Simulation summary

Within DD-r2SCANH with spin-orbit coupling, LaH2I in P-3m1 is found to have a calculated band gap of 3.5 eV.
Experimentally, UPTe (I4/mmm) has a volume of 23.85 Å³/atom (diffraction). Within r2SCAN+rVV10, UPTe in I4/mmm is found to have a volume of 24 Å³/atom.
Within PBE, Hg3TeCl4 in P3 is found to have a volume of 43 Å³/atom.
Within r2SCAN+rVV10, KRbCsSb in F-43m is found to have a calculated band gap of 1.6 eV.
rutile IrO2 was studied in r2SCAN+rVV10, where its net magnetic moment equals 0.0 μB/atom.
Fe5AgO8 in F-43m was studied in r2SCAN+U, where its density equals 5.39 g/cm³ and its energy above competing phases equals 116 meV/atom.
CsAuO2 in Cmcm was studied in r2SCAN, where its volume equals 25 Å³/atom.
costibite CoSbS in Pmn21 was studied in r2SCAN, where its net magnetic moment equals 0.0 μB/atom.
Cs2BaEuI6 in P3 was studied in PBE, where its net magnetic moment equals 0.7 μB/atom.
AgCr2Se3Br in Ima2 was studied in r2SCAN fit to orders, where its magnon bandwidth by the fit to orders equals 107 meV, its Curie-Weiss temperature by the fit to orders equals 408 K and its spin-wave stiffness by the fit to orders equals 136 meV Å².
ClO2 in Pbca was studied in r2SCAN+D4, where its density equals 2.39 g/cm³ and its energy above competing phases equals 200 meV/atom.
Within the Bethe-Salpeter equation (on r2SCAN's bands), LiSiBO4 in I-4 (gap: G0W0) is found to have a binding energy of the lowest singlet exciton by the Bethe-Salpeter equation of 1.278 eV, a height of the first bright exciton above the lowest singlet of 0.000 meV, a total oscillator strength of the first bright exciton of 1.22 per nm³, a best-polarised oscillator strength of the first bright exciton of 1.8 per nm³ and a height of the lowest singlet exciton above the lowest triplet of 288.3 meV.
Within PBE, Ta2Hf3Fe2O13 in C2/m is found to have a density of 7.50 g/cm³, an energy above competing phases of 98 meV/atom and a cohesive energy of 6.97 eV/atom.
ZrMnF6 in Imma was studied in r2SCAN+U, where its calculated least direct gap equals 3.00 eV.
Ni3Se2S in P63/mmc was studied in r2SCAN linear response, Monte Carlo, where its Néel temperature by linear response equals 626 K.
Within HSE06, TlYS2 in P63/mmc is found to have a calculated band gap of 1.8 eV.
RhCaSi3 in Cmmm was studied in r2SCAN, where its energy above competing phases equals 63 meV/atom and its states at Fermi level equals 0.38 per eV per atom.
NiUAs in P63/mmc was studied in r2SCAN, where its formation energy equals -0.8 eV/atom.
UCeBa2O6 in C2/m was studied in r2SCAN+U, where its formation energy equals -3.5 eV/atom.
When Mn2TeSe (alloy, P63mc) is measured, the band gap is 2.7 eV (film, UV-visible optical transmission). Within HSE06, Mn2TeSe in R3m is found to have a calculated least direct gap of 2.42 eV.
FeMn2SiO5 in P-1 was studied in r2SCAN+U, where its volume equals 11 Å³/atom.
Within r2SCAN, Co3NaS4 in P-3m1 is found to have a formation energy of -0.7 eV/atom.
NiRb2F5 in P4/mmm was studied in r2SCAN+U, where its net magnetic moment equals 0.0 μB/atom.
Within r2SCAN, CoYbC2 in Amm2 is found to have a net magnetic moment of 0.2 μB/atom.
Within r2SCAN+rVV10, BiSr2Fr2As in Pmma is found to have a volume of 46 Å³/atom.
Ti2BiRbO6 in Imm2 was studied in r2SCAN+rVV10, where its calculated band gap equals 3.1 eV.
quadruple perovskite Fe4Cu3SrO12 in Im-3 was studied in r2SCAN, where its net magnetic moment equals 0.7 μB/atom.
NiYF7 in P21 was studied in r2SCAN, where its calculated band gap equals 1.9 eV.
HfNF in I4/mmm was studied in r2SCAN, where its calculated least direct gap equals 0.99 eV.
Si2SbAs in R3m was studied in HSE06, where its calculated band gap equals 1.0 eV.
CuAgO2 in C2/m was studied in PBE, where its density equals 6.32 g/cm³, its energy above competing phases equals 16 meV/atom, its cohesive energy equals 3.42 eV/atom and its states at Fermi level equals 0.40 per eV per atom.
Within r2SCAN, cubic K2SnBr6 in Fm-3m is found to have a calculated band gap of 1.6 eV.